DFT results

## Ta3NbMo2C6 (P3m1)
TPSS results
V/N: 11 Å³/atom

## BiNbO4 (Cmc21)
DFT (PBEsol) results
V/N: 14 Å³/atom
experimental value: BiNbO4 (P-1): volume = 13.55 Å³/atom (diffraction)

## HfSeS₄ (P1̄)
vdW-DF3-opt2 results
V/N: 22 Å³/atom

## Cu₂ZnBr₄ (P4̄2m), at p = 1.5 GPa
AM05 results
V/N: 24 Å³/atom

## Lu₂OSeF₂ (R3̄m), under biaxial strain of -1% in the (112̄0) plane
r2SCAN meta-GGA results
V/N: 15 Å³/atom

## Hf₂RuPd (Fm3̄m)
HSE06 hybrid DFT results
V/N: 18 Å³/atom

## AlGa₂SbO₇ (Cm)
r2SCAN meta-GGA results
V/N: 12 Å³/atom

## Zr₂AuAg (Pmmm)
HSE06 hybrid DFT results
remark: doubtful: it relaxed to a cell whose proportions differ from the given one's by over 8%
V/N: 20 Å³/atom

## ScInGa2N4 (I-4)
DFT (PBEsol) results
V/N: 13 Å³/atom

## 9R-barium ruthenate (R3̄m)
PET-MAD-S 1.6 (machine-learned potential) results
V/N: 14 Å³/atom
experimental value: volume = 13.78 Å³/atom (diffraction)

## Cd4ZnSTe4 (Cm)
DFT (PBEsol) results
V/N: 31 Å³/atom

## Mg2SiO4 (Fd-3m), +3% uniaxial strain along [111]
rigid-ion Morse (force field) results
V/N: 10 Å³/atom
experimental value: unstrained Mg2SiO4 (Fd-3m): volume = 9.36 Å³/atom (diffraction)

## CdAgBi (P6₃mc)
rev-vdW-DF2 results
V/N: 27 Å³/atom

## In2Al5As4P3 (R3m)
DFT (PBEsol) results
V/N: 23 Å³/atom

## HgGeCl₆ (R3̄)
r2SCAN+D3(BJ) results
V/N: 23 Å³/atom

## Y2Fe2CSi2 (C2/m)
r2SCAN meta-GGA results
V/N: 15 Å³/atom

## ZrRu₂In (Cmmm)
r2SCAN+SOC results
V/N: 17 Å³/atom

## BaAu₂GaGe (I4̄m2), under biaxial strain of -0.75% in the (110) plane
r2SCAN meta-GGA results
V/N: 23 Å³/atom

## BaWO₄ (barium tungstate) (I4₁/amd)
r2SCAN meta-GGA results
V/N: 19 Å³/atom

## Ba2AuAs (Fm-3m)
PBEsol+D3(BJ) results
V/N: 29 Å³/atom

## BeCd3Se4 (P-43m)
LAK results
V/N: 27 Å³/atom

## Hf₅GeN₈ (R3̄m)
r2SCAN meta-GGA results
V/N: 13 Å³/atom

## MgTe (Fm-3m), +1.5% biaxial strain in the (111) plane
LAK results
V/N: 28 Å³/atom
experimental value: unstrained MgTe (P63mc): volume = 32.42 Å³/atom (diffraction)

## TaNb2MoP4 (P3m1)
PET-OMAD-S (machine-learned potential) results
V/N: 15 Å³/atom

## ordered In₀.₇₅Al₀.₂₅As (R3m)
SOGGA results
V/N: 27 Å³/atom

## Pb₂ZnO₃ (Immm)
HSE06 hybrid DFT results
V/N: 16 Å³/atom

## LiInMn₂Sn₂ (Imma)
MACE-MPA-0 (machine-learned potential) results
V/N: 21 Å³/atom

## V₃CrB₂ (Fmm2)
HSE06 hybrid DFT results
V/N: 10 Å³/atom

## vacancy-ordered double perovskite cesium tellurium bromide
DFT (PBEsol) results
V/N: 36 Å³/atom
experimental value: volume = 35.85 Å³/atom (diffraction)

## CsGeSbI₆ (P312)
DFT (PBEsol) results
V/N: 48 Å³/atom

## CdZn7S5Se3 (P3m1)
PET-OMat-S+D3(BJ) (machine-learned potential) results
V/N: 21 Å³/atom

## β-cristobalite SiO2 (I-42d), +1% uniaxial strain along [110]
r2SCAN+rVV10 results
V/N: 15 Å³/atom
experimental value: unstrained SiO2 (P3121): volume = 12.62 Å³/atom (diffraction)